Calculated properties

Ba2TiVO6 (space group P4/mmm) by DFT-PBEsol => formation energy -3.00 eV/atom
HfSSe (space group P3m1) by DFT (LDA) => bulk modulus 39 GPa
marcasite-type CoSb₂, -2% (010) biaxial strain by DFT-PBEsol => calculated band gap 0.00 eV [lab value: unstrained CoSb2 (P21/c): band gap = 0.17 eV (thermal gap)]
wurtzite-derived ZnSiN₂, -0.5% (001) biaxial strain by DFT-PBEsol => electron effective mass 0.33 m_e
Hf2Si3C5 (space group P3m1), +1% biaxial strain in the (11-20) plane by DFT-PBEsol (remark: without LO-TO splitting) => highest zone-center phonon 857 cm-1
Cd2HgS2Se (space group Imm2) by DFT-PBE => density 5.700 g/cm³, mean distance to the nearest neighbour 2.599 Å, lattice constant a 4.277 Å, lattice constant b 4.280 Å, lattice constant c 18.09 Å, mean distance from the Hg site to its 4 nearest neighbours 2.649 Å
orthorhombic RhCo₃ (space group Cmmm) by DFT-PBE => density 9.752 g/cm³, mean distance to the nearest neighbour 2.558 Å, lattice constant a 5.135 Å, lattice constant b 7.189 Å, lattice constant c 2.580 Å, mean distance from the Rh site to its 12 nearest neighbours 2.563 Å
trigonal InBAl₄N₆ (space group P3m1) by DFT-PBEsol => electron effective mass 0.42 m_e
rhombohedral MoS₂, +1.5% (0001) biaxial strain by GFN1-xTB (tight binding) (remark: doubtful: it relaxed to a cell whose proportions differ from the given one's by over 8%) => volume 18.2 Å³/atom [lab value: unstrained MoS2 (R3m): volume = 17.68 Å³/atom (diffraction)]
rhombohedral Pb₂SnTiO₆ (space group R3m), -1% (0001) biaxial strain by DFT-PBE => lattice constant a 5.685 Å, lattice constant c 14.29 Å, density 8.431 g/cm³, mean distance to the nearest neighbour 2.086 Å, shortest distance from O to its first shell of neighbours 1.916 Å, longest distance from O to its first shell of neighbours 2.132 Å
cubic Mg₂Sn by DFT-PBEsol => longitudinal speed of sound in a polycrystal 4.753 km/s, transverse speed of sound in a polycrystal 2.791 km/s, elastic Debye temperature 313.2 K [lab value: Debye temperature = 240 K]
NaZnSn (space group P63/mmc) by SevenNet-0 (machine-learned potential) (remark: doubtful: it relaxed to a cell whose proportions differ from the given one's by over 8%) => formation energy -0.14 eV/atom
orthorhombic IrPdSi₂ (space group Pmn2₁), -3% (001) biaxial strain by DFT-PBE => volume 14.3 Å³/atom
tetragonal Cu₂InGaSe₄ (space group I4̄), -2% (001) biaxial strain by DFT (LDA) => volume 22.3 Å³/atom
monoclinic NbW₂Mo₂ (space group Cm), +1.2% (001) biaxial strain by DFT-r2SCAN => longest distance from Nb to its first shell of neighbours 2.809 Å, strain normal to the (001) plane -1.163 %
HgCdSeTe (space group R3m) by DFT-PBEsol => density 8.685 g/cm³, mean distance to the nearest neighbour 2.875 Å, lattice constant a 4.101 Å, lattice constant c 20.46 Å, mean distance from the Cd site to its 6 nearest neighbours 2.898 Å
ZrHfTi2O8 (space group P-1), -2% biaxial strain in the (001) plane by DFT-PBE => volume 11.5 Å³/atom
hexagonal NbP (space group P6̄m2) by PET-OMAD-S (machine-learned potential) => bulk modulus 176 GPa [lab value: NbP (I41md): bulk modulus = 207 GPa (synchrotron XRD in a diamond anvil cell)]
TiSi (space group Cmmm), +1.6% uniaxial strain along [001] by DFT-PBEsol => lattice constant a 3.592 Å, lattice constant b 4.105 Å, lattice constant c 3.845 Å, density 4.449 g/cm³, mean distance to the nearest neighbour 2.631 Å, shortest distance from Si to its first shell of neighbours 2.631 Å [lab value: unstrained TiSi (FeB type, Pnma): density = 4.34 g/cm³]
cubic SnO₂ (space group Fd3̄m), with the lattice vectors of TiO₂ by GW (G0W0 from PBE) => calculated band gap 6.24 eV [lab value: unstrained SnO2 (tetragonal): band gap = 3.6 eV (bulk value)]
trigonal Cu₂AlGaO₄ (space group P3̄m1) by WC => calculated smallest direct gap 2.111 eV
monoclinic V₄AgO₁₀ (space group Cm) by DFT-r2SCAN => largest spin moment on one atom 0.740 μB
rhombohedral Zn₄SeTe₃ (space group R3m), uniaxially strained by +0.75% along [0001] by PBEsol+D3 => calculated smallest direct gap 0.675 eV
rhombohedral Sc₃InN₄ (space group R3̄m), -4.5% uniaxial deformation along [0001], cell otherwise fixed by DFT-PBEsol => hole mass (harmonic mean over directions) 0.584 m_e, uniaxial stress, positive in tension -18.81 GPa
melilite-type Ca₂CoSi₂O₇ by PBE+U => lattice constant a 7.898 Å, lattice constant c 5.064 Å [lab value: a = 7.842, c = 5.025 Å (diffraction)]
ZrTiPd2Sn2 (space group P-4m2), at 6 GPa by DFT-PBEsol => calculated smallest direct gap 0.531 eV
rhombohedral InAlO₃ (space group R3) by SevenNet-0 (machine-learned potential) => bulk modulus 145 GPa
wurtzite ZnO, +2.4% uniaxial deformation along [0001], cell otherwise fixed by Tersoff (force field) => energy relative to the unstrained cell 4.596 meV/atom, uniaxial stress, positive in tension 5.181 GPa
Ti2CdSi (space group Pmmm), +5.4% shear strain between [010] and [100] by DFT-PBEsol => mean distance to the nearest neighbour 2.694 Å, shortest distance from Cd to its first shell of neighbours 2.824 Å, longest distance from Cd to its first shell of neighbours 2.929 Å
MgCo3O4 (space group Amm2) by DFT-PBEsol (remark: not the ground state) => formation energy -1.11 eV/atom
SnSiGe2 (space group I-42d), +3% biaxial strain in the (001) plane by DFT-PBEsol => lattice constant a 5.998 Å, lattice constant c 11.26 Å, density 4.789 g/cm³, mean distance to the nearest neighbour 2.491 Å, shortest distance from Sn to its first shell of neighbours 2.668 Å, longest distance from Sn to its first shell of neighbours 2.668 Å
tetragonal EuMn₄Al₈ (space group I4/mmm) by PBE+U => formation energy -0.25 eV/atom